{"formula": "orthorhombic MgZnO2", "sg": "Pmc21", "case": "+2% [100] uniaxial strain", "measured": "Mg0.5Zn0.5O (alloy): band gap 4.5 eV (film)", "xc": "GGA-PBEsol", "theoretical electronic band gap [eV]": 2.00}
{"formula": "HfGe4SiN8", "sg": "C2/m", "xc": "HSE", "theoretical electronic band gap [eV]": 2.17}
{"formula": "orthorhombic MgZn3O4", "sg": "Pmm2", "case": "-0.8% [100] uniaxial strain", "measured": "MgZn3O4 (alloy, P63mc): band gap 3.83 eV (film, optical absorption)", "xc": "PBE+U", "theoretical electronic band gap [eV]": 2.11}
{"formula": "hexagonal lithium iodide", "case": "(0001) in-plane biaxial strain of +2.4%", "measured": "LiI (P63mc): optical gap 6.12 eV (film, exciton spectrum)", "xc": "GGA-PBEsol", "theoretical electronic band gap [eV]": 4.05}
{"formula": "Heusler TiFe2Sn", "sg": "Fm-3m", "xc": "vdW-DF-cx", "theoretical electronic band gap [eV]": 0.00}
{"formula": "orthorhombic HfZr2GeO8", "sg": "Pmm2", "xc": "GGA-PBE", "theoretical electronic band gap [eV]": 1.13}
{"formula": "PdCo2PtGe2", "sg": "P-6m2", "xc": "LDA", "theoretical electronic band gap [eV]": 0.00}
{"formula": "LuBiSc2O6", "sg": "P4/mmm", "case": "on the lattice of LuBiAl2O6", "xc": "HSE", "theoretical electronic band gap [eV]": 2.62}
{"formula": "trigonal AgCu6In5", "sg": "P3m1", "case": "external pressure of 2 GPa", "xc": "r²SCAN", "theoretical electronic band gap [eV]": 0.00}
{"formula": "molybdenum(IV) sulfide", "case": "two-dimensional crystal", "xc": "WC", "theoretical electronic band gap [eV]": 1.80}
{"formula": "FeCoNi2", "sg": "Pmmm", "case": "-2% biaxial strain in the (001) plane", "xc": "GGA-PBEsol", "theoretical electronic band gap [eV]": 0.00}
{"formula": "TiSi3O8", "sg": "P3", "case": "at 1.5 GPa", "xc": "GGA-PBE", "theoretical electronic band gap [eV]": 4.28}
{"formula": "trigonal magnesium tin nitride", "sg": "P3m1", "measured": "MgSnN2 (alloy, Fm-3m): band gap 2.3 eV", "xc": "HSE", "theoretical electronic band gap [eV]": 0.72}
{"formula": "monoclinic Sc3AlN4", "sg": "C2/m", "case": "applied [100]–[010] shear of +4.5%", "xc": "LDA", "theoretical electronic band gap [eV]": 0.18}
{"formula": "CdI2-type hafnium disulphide", "measured": "band gap 2.0 eV (1T layered)", "xc": "optB88-vdW", "theoretical electronic band gap [eV]": 1.08}
{"formula": "orthorhombic TiNbSi4", "sg": "F222", "case": "(010) in-plane biaxial strain of -3.6%", "xc": "GGA-PBE", "theoretical electronic band gap [eV]": 0.00}